Calculated properties

GaAlAsSb [P3m1], (11-20) facet, 8.4 Å thick film
functional: PBE
calculated smallest direct gap: 1.454 eV

2H-carborundum, (10-10) facet, 13.4 Å thick hydrogen-passivated film
functional: PBEsol
calculated smallest direct gap: 2.804 eV
measured: bulk SiC (3C, F-43m): smallest direct gap = 6.0 eV (298 K)

MoSeTe [P6_3mc], 2D form, 1-layer
functional: LDA (VWN)
calculated smallest direct gap: 1.386 eV

rock-salt NaBr [Fm-3m], (110) surface, 6.3 Å film
functional: HSE06
calculated smallest direct gap: 4.583 eV
measured: bulk NaBr (NaCl structure, Fm-3m): band gap = 7.5 eV (approximate value)

chalcopyrite CGSe
functional: HSE06+D3(BJ)
calculated smallest direct gap: 1.108 eV
measured: band gap = 1.6 eV

θ-aluminum(III) oxide
functional: HSE06
calculated smallest direct gap: 6.670 eV
measured: Al2O3 (sapphire, R-3c): band gap = 9.0 eV (300 K)

ferroelectric sodium nitrite
functional: r²SCAN
calculated smallest direct gap: 2.954 eV
measured: optical gap = 3.22 eV (77 K, optical absorption onset)

Cu2InGaO4 [P-3m1], (10-10) facet, 5.4 Å thick film
functional: revPBE+D3(BJ)
calculated smallest direct gap: 0.992 eV

diantimony triselenide [Pnma], 2D form, 1-layer
functional: HSE06
calculated smallest direct gap: 1.367 eV
measured: bulk Sb2Se3 (orthorhombic, Pnma): smallest direct gap = 1.17 eV (298 K)

ordered In0.5Ga0.5Se [R3m]
functional: PBE+D3(BJ)
calculated smallest direct gap: 0.362 eV

hafnium germanate [Cmmm], (100) facet, 6.5 Å thick film
functional: PBEsol
calculated smallest direct gap: 1.761 eV

MoSeS [Pm], sheet, 2 layers
functional: PBE+D3(BJ)
calculated smallest direct gap: 1.433 eV

zinc-blende magnesium selenide [F-43m], (110) facet, 12.6 Å thick film
functional: RPBE
calculated smallest direct gap: 2.947 eV
measured: bulk MgSe (zinc blende, F-43m): band gap = 4.05 eV (300 K)

Ba2LaTaO6 [C2/m]
functional: PBEsol
calculated smallest direct gap: 3.550 eV

magnesium metavanadate [C2/m]
functional: LDA
calculated smallest direct gap: 2.634 eV

ZnO [P42/mnm], (100) surface, 11.0 Å film
functional: PBEsol
calculated smallest direct gap: 0.955 eV
measured: bulk ZnO (P63mc): band gap = 3.2 eV (300 K)

β-HgS [F-43m], (110) surface, 6.3 Å film
functional: WC
calculated smallest direct gap: 1.225 eV
measured: HgS (F-43m): optical gap = 0.54 eV (film, absorption edge from transmission and reflection)

B2NP [R3m], (11-20) facet, 7.2 Å thick film
functional: PBEsol
remark: doubtful: the gap is so narrow that the bands may be crossed or inverted
calculated smallest direct gap: 0.730 eV

polar orthorhombic zirconium(IV) oxide, (100) facet, 10.6 Å thick film
functional: PBEsol
calculated smallest direct gap: 3.711 eV
measured: bulk ZrO2 (monoclinic, P21/c): smallest direct gap = 5.3 eV (electron energy loss spectroscopy)

ordered CsCl0.5I0.5 [R-3m], (11-20) facet, 10.0 Å thick film
functional: PBE0@PBE
calculated smallest direct gap: 5.409 eV

1T-Sc2CCl2 [P-3m1], 2D form, N = 3 layers
functional: r²SCAN
calculated smallest direct gap: 1.441 eV

Ge2Si [Pmn2_1]
functional: SCAN
calculated smallest direct gap: 0.734 eV

CdTeMoO6 [P-42_1m], 2D form, 1-layer
functional: HSE06@PBE
calculated smallest direct gap: 4.873 eV
measured: bulk CdTeMoO6 (tetragonal, P-421m): band gap = 3.59 eV

Na2Li2TeSe [R3m]
functional: PBEsol
calculated smallest direct gap: 2.079 eV